Simulation summary

| compound | space group | case | lab value | functional | remark | result |
|---|---|---|---|---|---|---|
| MgZnS$_{2}$ | #26 | - | - | TASK | - | electron band mass 0.30 m₀ |
| LaCuSe$_{2}$ | #194 | - | - | HSE06 hybrid DFT | - | theoretical band gap 2.86 eV |
| Mn$_{2}$Ni$_{2}$Au | #127 | - | - | HISS | - | theoretical band gap 0.00 eV |
| ScMnAu2 | P4/mmm | - | - | DFT (PBEsol) | not the ground state | E$_{f}$ -0.35 eV/atom |
| MgSn$_{3}$O$_{4}$ | #99 | pressurized to 2 GPa | - | rev-vdW-DF2 | - | electron band mass 0.40 m₀ |
| Hg$_{4}$SnTe$_{4}$Se | #8 | - | - | r2SCAN meta-GGA | - | hole effective mass (harmonic mean over directions) 0.634 m₀ |
| tantalum trisulfide | #63 | - | - | r2SCAN+D3(BJ) | - | average DOS within approximately ±0.2 eV of the Fermi level 0.214 states/eV per atom |
| Mg2Cd5S5Se2 | R3m | - | - | HSE06 hybrid DFT | - | electron band mass 0.27 m₀ |
| CaAgTe$_{2}$ | #123 | - | - | r2SCAN-L | - | average DOS within approximately ±0.2 eV of the Fermi level 0.527 states/eV per atom; mean magnitude of the group velocity on the Fermi surface 4.842 10⁵ m/s |
| Ta$_{2}$TiMoSi$_{4}$ | #25 | - | - | HISS | - | average DOS within approximately ±0.2 eV of the Fermi level 0.296 states/eV per atom |
| BaCu$_{2}$Se$_{2}$ | #62 | +1.5% biaxial strain parallel to (001) | unstrained BaCu2Se2 (Pnma): band gap 1.63 eV (diffuse reflectance) | HSE06 hybrid DFT | - | theoretical smallest valence-to-conduction band gap at the same k-point 1.740 eV; median energy of optical transitions 5.435 eV |
| Fe3Pt2Pd3 | P-4m2 | +3% biaxial strain in the (001) plane | - | r2SCAN meta-GGA | - | theoretical band gap 0.00 eV |
| Nb$_{5}$VCoAu | #25 | - | - | HSE06 hybrid DFT | - | theoretical band gap 0.00 eV |
| Fe$_{4}$PtNi | #191 | - | - | DFT (PBEsol) | - | atomic volume 11.4 Å³ per atom |
| C$_{14}$H$_{10}$Cl$_{4}$FeO$_{2}$S$_{7}$ | #2 | - | - | rVV10 | - | magnetization M 0.13 μ_B/atom |
| C$_{16}$H$_{48}$Ge$_{4}$Al$_{2}$P$_{2}$ | #2 | - | - | r2SCAN+rVV10 | - | theoretical smallest valence-to-conduction band gap at the same k-point 4.290 eV |